Task: estimate the rSCAN result for VO (vanadium(II) oxide) (space group I4/mmm) (remark: doubtful: the cell isn't fully relaxed).
Answer: average volume per atom 10.0 A^3/atom
Measurements on VO (Fm-3m) find a volume of 8.57 Å³/atom (diffraction).

Task: estimate the PBE+D3(BJ) result for Ga2Sb2SeTe5 (space group Cm) (on the lattice of In2Sb2SeTe5).
Answer: mean nearest-neighbour (NN) spacing 2.754 angstrom and avg. NN distance at the Ga site (6 neighbors) 3.015 angstrom